DFT results

Within rev-vdW-DF2, zinc-blende GaP (space group F-43m) is found to have a lattice parameter along the a axis of 5.484 Å. In experiments on it, a = 5.451 Å (powder X-ray diffraction).
Within PBE, NaCl-type KI is found to have a lattice parameter along the a axis of 7.180 Å. As measured, it has a = 7.05 Å (298 K).
ilmenite CoTiO$_{3}$ was studied in vdW-DF2, where its lattice parameter along the a axis equals 5.169 Å and its lattice constant c equals 14.248 Å. When it is measured, a = 5.066, c = 13.918 Å (ilmenite type, 298 K, X-ray diffraction).
Within revPBE+D3, MoSi2-type Hf$_{2}$Cu is found to have a lattice parameter along the a axis of 3.132 Å and a lattice constant c of 11.037 Å. Experimentally, it has a = 3.17, c = 11.133 Å (X-ray powder diffraction).
Gd(NO$_{3}$)(OH)$_{2}$ (space group P2$_{1}$) was studied in r2SCAN0, where its lattice parameter along the a axis equals 6.305 Å, its lattice parameter b equals 3.717 Å, its lattice constant c equals 7.702 Å and its lattice parameter β equals 96.72 degrees.
Within HSE06+D3, CsErZnSe$_{3}$ (space group Cmcm) is found to have a lattice parameter along the a axis of 4.052 Å, a lattice parameter b of 15.514 Å and a lattice constant c of 10.705 Å. Experiment gives it a = 4.117, b = 15.816, c = 10.857 Å (153 K, diffraction, on the paper's own axes).
Within HSE06, CsCl-type CsBr (space group Pm-3m) is found to have a lattice parameter along the a axis of 4.342 Å. Experimentally, it has a = 4.296 Å (CsCl type).
Within r2SCAN0, LuIr$_{2}$ (space group Fd$\bar{3}$m) is found to have a lattice parameter along the a axis of 7.430 Å. As measured, it has a = 7.443 Å (diffraction).
Mo$_{2}$S$_{3}$ (space group P2$_{1}$/m) was studied in r2SCAN0, where its lattice parameter along the a axis equals 6.076 Å, its lattice parameter b equals 3.226 Å, its lattice constant c equals 8.625 Å and its lattice parameter β equals 102.24 degrees.
OsO$_{4}$ (space group C2/c) was studied in revTPSS, where its lattice parameter along the a axis equals 10.426 Å, its lattice parameter b equals 5.518 Å, its lattice constant c equals 10.033 Å and its lattice parameter β equals 116.74 degrees.
Within vdW-DF2, molybdite (MoO$_{3}$) is found to have a lattice parameter along the a axis of 14.784 Å, a lattice parameter b of 3.736 Å and a lattice constant c of 4.004 Å. As measured, MoO3 (Pnma) has a = 13.864, b = 3.698, c = 3.958 Å (powder X-ray diffraction, on the paper's own axes).
Within vdW-DF-cx, TlPbI$_{3}$ (space group Cmcm) is found to have a lattice parameter along the a axis of 4.591 Å, a lattice parameter b of 14.789 Å and a lattice constant c of 11.774 Å. Experimentally, it has a = 4.625, b = 14.885, c = 11.857 Å (diffraction, on the paper's own axes).